A neutral Se self-interstitial in ordered W0.25Mo0.75Se2 (space group P-6m2, no. 187) (pure-element reservoirs, 36-atom supercell) was studied in GGA-PBE (remark: doubtful: it includes the strain energy of another functional's geometry), where its ΔE_f equals 3.36 eV.
Cd3Sc(0001) surface (space group P6_3/mmc, no. 194) (4.8 Å thick film) was studied in GGA-PBEsol, where its average DOS within approximately ±0.2 eV of the Fermi level equals 1.205 states/eV per atom.
Within GGA-PBEsol, NiPt(10-10) surface (space group R-3m, no. 166) (6.2 Å thick film) (remark: doubtful) is found to have a WF of 5.23 eV.
Within GGA-PBE, AlZn(11-20) surface (space group R-3m, no. 166) (4.3 Å thick film) is found to have a surface energy σ of 0.89 J m⁻².
A neutral missing Sc atom (site 2 of 2) in ordered Sc0.75Al0.25N (space group P4/mmm, no. 123) (pure-element reservoirs, 32-atom supercell) was studied in WC (remark: doubtful: it includes the strain energy of another functional's geometry), where its ΔE_f equals 9.30 eV.
Experimentally, bulk C (diamond, Fd-3m) has a smallest direct gap of 7.3 eV (298 K). C(111) surface (space group Fd-3m, no. 227) (slab thickness 18.6 Å, H-passivated) was studied in GGA-PBEsol (remark: doubtful), where its calculated min. direct gap equals 4.357 eV.
Within GGA-PBE, substitutional Ag in Al (space group I4/mmm, no. 139) (on 1 of 36 sublattice sites) is found to have a length of lattice vector a of 2.855 angstrom, a c-axis lattice parameter of 4.053 angstrom, an average nearest-neighbor distance at the 12-coordinate dopant site of 2.872 angstrom and a change in cell volume per atom of 0.228 %.
BeO2Zn(11-20) surface (space group P3m1, no. 156) (5.9 Å thick film) was studied in MACE-MPA-0 (machine-learned potential), where its surface energy σ equals 0.59 J m⁻².
Within GGA-PBEsol, HgMgTe3Zn(11-20) surface (space group P3m1, no. 156) (6.7 Å thick film) is found to have an E_vac − E_VBM of 5.23 eV.
Within PBE0@PBE, a two-dimensional crystal of 1T-GeI2 (4 layers thick) is found to have an E_vac − E_VBM of 6.50 eV.
Within GGA-PBEsol, a neutral missing Ba atom in tetragonal BaO3Ti (space group P4mm, no. 99) (cell size N_atoms = 30) is found to have a mean radial displacement of the defect's first coordination shell (positive outward) of 0.043 angstrom and a largest displacement of a host atom of 0.096 angstrom.
Experimentally, bulk AlAs (zinc blende, F-43m) has a smallest direct gap of 3.03 eV (300 K). Within PBE+D4, zinc-blende AlAs(110) surface (22.3 Å thick film) is found to have a calculated min. direct gap of 1.591 eV.
Within r²SCAN+D3(BJ), CuSe2Zn(11-20) surface (space group R3m, no. 160) (5.9 Å thick film) is found to have a WF of 5.85 eV.
Al2As3Ga(11-20) surface (space group P3m1, no. 156) (8.0 Å thick film) was studied in optB88-vdW, where its E_vac − E_VBM equals 5.35 eV.
ordered W0.25Mo0.75 (space group Cmme, no. 67) was studied in EAM (force field), where its bulk modulus B equals 276 GPa.
Experimentally, PbSe (Fm-3m) has a volume of 28.71 Å³/atom (diffraction). rock-salt PbSe (space group Fm-3m, no. 225) was studied in LDA, where its volume equals 27.0 Å^3/atom.
Within vdW-DF2, a two-dimensional crystal of ε-GaTe (space group P-6m2, no. 187) (3 layers thick) is found to have an electron affinity of 4.21 eV.
Within LDA, a two-dimensional crystal of GaS (space group R-3m, no. 166) (1L) is found to have an electron affinity of 4.13 eV.
Within SevenNet-0+D3(BJ) (machine-learned potential), a neutral Bi interstitial in Bi4S3Te3 (space group P-1) (30-atom cell, from the pure elements) is found to have a ΔE_f of 0.19 eV.
Within optB88-vdW, a neutral Li self-interstitial in hexagonal close-packed Li (pure-element reservoirs, 48-atom supercell) (remark: doubtful: it includes the strain energy of another functional's geometry) is found to have a ΔE_f of 0.77 eV.
A neutral Si vacancy (site 2 of 2) in Si (space group Cmcm) (under +1% of biaxial strain in the (11-20) plane, 32-atom cell) was studied in GGA-PBEsol, where its mean radial displacement of the defect's first coordination shell (positive outward) equals 0.420 angstrom and its largest displacement of a host atom equals 0.706 angstrom.
Within GGA-PBE, a neutral missing Nb atom in A15 GaNb3 (space group Pm-3n, no. 223) (cell size N_atoms = 32) is found to have a mean radial displacement of the defect's first coordination shell (positive outward) of 0.006 angstrom and a largest displacement of a host atom of 0.197 angstrom.
Within LDA, SSnTe (space group Pm, no. 6) is found to have a calculated energy band gap of 0.00 eV.
Within GGA-PBE, a neutral missing Zn atom (site 2 of 5) in MgTe6Zn5 (space group P1, no. 1) (cell size N_atoms = 24) (remark: doubtful: the moment doesn't fit the electron count, so bands are partly filled on this k-mesh) is found to have a M_tot per cell of 0.561 μ_B and a largest local magnetic moment (spin contribution) of 0.134 μ_B.
Within GGA-PBEsol, the (010) surface of GeSi3C3Sn (space group Cm) (10.3 Å film) is found to have a calculated energy band gap of 0.00 eV.
Within LDA, a two-dimensional crystal of ordered InSe0.5S0.5 (space group R3m, no. 160) (2 layers thick) (remark: doubtful) is found to have an E_vac − E_VBM of 6.22 eV.
Within GGA-PBEsol, neutral antisite Si on the Ge sublattice in ordered Sn0.5Ge0.25Si0.25 (space group P-4m2, no. 115) (biaxially strained by +0.5% in the (001) plane, cell of 32 atoms) is found to have a mean radial displacement of the defect's first coordination shell (positive outward) of -0.034 angstrom and a largest displacement of a host atom of 0.034 angstrom.
Within WC, GeSeTa2 (space group Imm2, no. 44) is found to have a volume of 17.5 Å^3/atom.
Within LDA, a neutral missing Mo atom (site 1 of 2) in MoN (space group P6_3/mmc, no. 194) (supercell size: 32 atoms, chemical potential limit: Mo-rich) (remark: doubtful: it includes the strain energy of another functional's geometry) is found to have a ΔE_f of 1.86 eV.
V substituting for W (site 3 of 4) in WMo (space group Pmm2) (1 in 16) was studied in SevenNet-0 (machine-learned potential), where its substitutional energy equals -0.47 eV.
The (110) surface of 3C-SiC (space group F-43m) (6.2 Å film, hydrogen-capped) was studied in SCAN, where its electron affinity equals 2.49 eV.
Within PBE+D3(BJ), BeS2TeZn2(010) surface (space group Imm2, no. 44) (3.9 Å thick film) is found to have an E_vac − E_VBM of 4.68 eV.